Simulation summary

MACE-MPA-0 (machine-learned potential) predicts that triclinic ZrCuGaSn (P1̄, no. 2) has a frequency of the highest optical mode at Γ in the computed cell of 216.9 cm-1. DFT (LDA) gives rock-salt HfC a mean atomic volume of 11.9 Å³ per atom. rVV10 predicts that monoclinic GaGeTe (C2/m, no. 12) (+1.5% uniaxial strain along [100]) (remark: doubtful: it relaxed to a cell whose proportions differ from the given one's by over 8%; without LO-TO splitting) has a maximum zone-center phonon frequency (no LO-TO splitting) of 261 cm-1. In experiments on unstrained GaGeTe (alpha, trigonal layered, R-3m), the highest zone-centre phonon is 296 cm⁻¹ (300 K, Raman scattering). DFT (LDA) gives monoclinic NaLi₂TaSSe₃ (Cm, no. 8) (remark: doubtful: it includes the strain energy of another functional's geometry) an alloy formation enthalpy from the R3m parent compounds Li₃TaSSe₃ and Na₃TaSSe₃ of -3.637 meV atom⁻¹. DFT (LDA) predicts that cubic Be₄IrTl (F4̄3m, no. 216) has a mean atomic volume of 10.7 Å³ per atom. MACE-MPA-0 (machine-learned potential) predicts that orthorhombic W₂V₃ (Fmmm, no. 69) has an E_form of -0.04 eV/atom. DFT-HSE06 predicts that tetragonal La₂Co₂PbSi (P4mm, no. 99) has a mean atomic volume of 23.9 Å³ per atom. DFT-PBEsol gives body-centered cubic Na (-2.25% biaxial strain in the (111) plane, other dimensions held) a mean density of states in a window of roughly ±0.2 eV centred on E_F of 0.447 states/eV per atom, an average Fermi velocity of 10.80 10⁵ m/s, a direction-averaged Drude plasma frequency of 6.159 eV, a Drude plasma frequency for light polarized in the basal plane of 6.160 eV, a Drude plasma frequency for light polarized along c of 6.155 eV and a (ρλ)_avg over directions of 13.53 10⁻¹⁶ Ω m². Measurements on unstrained Na (Im-3m) find a plasma energy of 5.7 eV (by fitting optical data) and a plasma energy of 5.7 eV (Drude fit to optical data). Measurements on unstrained Na (bcc, Im-3m) find a plasma energy of 5.71 eV (optical). DFT-PBEsol gives tetragonal Al₄La (I4/mmm, no. 139) a calculated E_g of 0.00 eV. vdW-DF3-opt1 gives tetragonal NiInSn (I4/mmm, no. 139) a mean density of states in a window of roughly ±0.2 eV centred on E_F of 0.412 states/eV per atom. DFT-r2SCAN gives SrCdIn2Sn (I4mm) a mean atomic volume of 28.9 Å³ per atom. r²SCAN+rVV10+SOC predicts that tetragonal Pd₅SnP (P4/mmm, no. 123) has a mean density of states in a window of roughly ±0.2 eV centred on E_F of 0.444 states/eV per atom. DFT-HSE06 predicts that tetragonal MgNiP (P4/nmm, no. 129) has a mean atomic volume of 14.0 Å³ per atom. PBEsol+U predicts that paramontroseite VO₂ (Pnma, no. 62) (-1.2% biaxial strain in the (010) plane) has a mean density of states in a window of roughly ±0.4 eV centred on E_F of 0.114 states/eV per atom, a spin polarisation near the Fermi level of 99.96 % and a largest atomic spin magnetic moment of 1.087 μ_B. DFT (LDA) predicts that tetragonal La₂Ni (I4/mcm, no. 140) has an E_form of -0.16 eV/atom. DFT-PBEsol predicts that ScSbV2O8 (P2) (remark: without LO-TO splitting) has a maximum zone-center phonon frequency (no LO-TO splitting) of 923 cm-1.